DFT results

1. rock salt lithium bromide, external pressure of 0.5 GPa: PBE+D3(BJ) volume 19.2 Å³ per atom [measured: LiBr (Fm-3m) at ambient pressure: volume 20.81 Å³/atom (diffraction)]
2. MoO3, sheet, -2% biaxial strain in its plane: PBEsol electron affinity 7.06 eV
3. hcp Cu (P63/mmc), +1.2% biaxial strain in the (11-20) plane: WC calculated band gap 0.00 eV [measured: unstrained Cu (phase not stated): band gap 0 eV (a metal, no gap)]
4. PdPtTe2 (P-3m1, #164), uniaxially strained by +1.2% along [1-100]: PBEsol calculated band gap 0.00 eV
5. brownmillerite-type Sr2In2O5, uniaxially strained by -2% along [001]: PBE longest distance from O to its first shell of neighbours 2.141 Å, mean transverse strain 0.570 %
6. ordered MoS1.5Se0.5, two-dimensional crystal: GFN1-xTB (tight binding) calculated band gap 1.26 eV
7. LiCrTe2 (P-3m1): vdW-DF-cx formation energy -0.48 eV per atom
8. ScCu2AlO4 (P-3m1, #164): PBE lowest optical phonon at the zone centre (negative if imaginary) 56.80 cm⁻¹, mean electronic relative permittivity 5.714, long-wavelength refractive index (mean over directions) 2.390, birefringence (extraordinary less ordinary index) -0.221
9. trigonal GST147, under biaxial strain of +1% in the (0001) plane: HSE06@PBE (remark: doubtful: the step to a band edge, which was taken from another method's bands, may not hold here) calculated smallest direct gap 0.231 eV
10. Al3GaSb2As2 (Fmm2, #42): PBE formation energy -0.27 eV per atom
11. Cs4TiGeCl12 (R-3m, #166): SevenNet-0 (machine-learned potential) lowest optical phonon at the zone centre (negative if imaginary) 17.90 cm⁻¹
12. Y3NiSi2 (Pnma, #62): PBE volume 21.8 Å³ per atom
13. SnHgSeTe (R3m): WC calculated band gap 0.00 eV
14. W2S3Se, sheet: HSE06@PBE calculated smallest direct gap 2.228 eV
15. Rb2TaNbO6 (Fm-3m): MACE-MPA-0 (machine-learned potential) lowest optical phonon at the zone centre (negative if imaginary) -199.7 cm⁻¹
16. A15 Nb3Pt, under biaxial strain of -1% in the (001) plane: PET-OMat-S (machine-learned potential) volume 17.3 Å³ per atom [measured: unstrained Nb3Pt (Pm-3n): volume 16.96 Å³/atom (diffraction)]
17. Hf2Nb2CrN5 (R3m, #160): SevenNet-0 (machine-learned potential) volume 10.9 Å³ per atom
18. Mg2GeO4 (magnesium orthogermanate) (P-3m1, #164): MACE-MPA-0 (machine-learned potential) elastic constant C44 57.27 GPa, Poisson's ratio (Hill average) 0.275, longitudinal speed of sound in a polycrystal 6.908 km/s, transverse speed of sound in a polycrystal 3.847 km/s, elastic Debye temperature 566.9 K [measured: Mg2GeO4 (olivine structure, Pnma): longitudinal speed of sound 7.4 km/s (polycrystal, bulk density 4.028 g/cm3), transverse speed of sound 4.16 km/s (polycrystal, bulk density 4.038 g/cm3)]
19. Ga-jadeite (NaGaSi2O6), uniaxially strained by +0.75% along [100]: PBE energy relative to the unstrained cell 0.219 meV/atom, uniaxial stress, positive in tension 1.096 GPa
20. GaSc3N4 (P-6m2): PBE (remark: doubtful) mean electronic relative permittivity 7.702
21. VNbO4 (Cmmm), on the lattice of CrNbO4: PBEsol density of states within about 0.2 eV of the Fermi level 0.674 states/eV per atom, spin polarisation near the Fermi level 86.59 %, largest spin moment on one atom 1.550 μB
22. Sr2TiZrO6 (I4/m): r²SCANh calculated band gap 3.88 eV
23. Zn3SSe2 (Cmc21, #36), -4.5% equibiaxial strain in (100), other strain components zero: PBEsol hole mass (harmonic mean over directions) 0.375 m_e, energy relative to the unstrained cell 49.73 meV/atom, mean in-plane stress, positive in tension -8.585 GPa
24. K4ZnBi2 (C2221): r2SCAN calculated band gap 0.88 eV